Calculations on Na2Si2Se5 in Cmcm, #63 with LDA yield a calculated Eg of 2.24 eV. With HSE06@PBE, we obtain for In2GaAlN4 in Fmm2, #42 a calculated Eg of 1.72 eV. Calculations on SrTiO3 in R3m, #160 with GW (G₀W₀@PBE) yield a calculated Eg of 3.68 eV. When SrTiO3 (perovskite) is measured, the band gap is 3.2 eV (approximate value). With LDA, we obtain for Ba2InSbSe5 in Cmc2_1, #36 a calculated Eg of 0.65 eV. Experimentally, Ba2InSbSe5 (Cmc21) has an optical gap of 1.92 eV (at an unstated temperature). Calculations on SnPBr in P3m1, #156 with HSE06 yield a calculated Eg of 1.31 eV. Calculations on Ga2TeSe in R3m, #160 (-2.4% (0001) biaxial strain) with HSE06@PBE yield a calculated Eg of 1.37 eV. When GaTe0.5Se0.5 (alloy, monoclinic, C2/m) is measured, the band gap is 1.8 eV (nanostructure, photoluminescence). Calculations on Sb2Sr2CaZn2O8 in I4/mmm, #139 with PBE+D3(BJ) yield a calculated Eg of 0.00 eV. With GGA-PBEsol, we obtain for La2TiMoN4 in P-6m2, #187 a calculated Eg of 0.00 eV. With GGA-PBE, we obtain for spinel Mg2SiO4 (sheared by +3.6% between the [001] and [110] axes) a calculated Eg of 4.64 eV. Measurements on unstrained Mg2SiO4 (forsterite, Pnma) find a band gap of 8.7 eV (300 K, normal-incidence specular reflectance). Calculations on elpasolite Cs2NaInCl6 with GGA-PBE yield a calculated Eg of 3.20 eV. Experimentally, Cs2NaInCl6 (Fm-3m) has an optical gap of 4.9 eV (powder, UV-vis absorption). Calculations on Cd8S7Se in P3m1, #156 (uniaxial strain ε = +3% along [1-100]) with PBE+D3 yield a calculated Eg of 0.78 eV. Calculations on half-Heusler DyPtBi with RPBE+U yield a calculated Eg of 0.00 eV.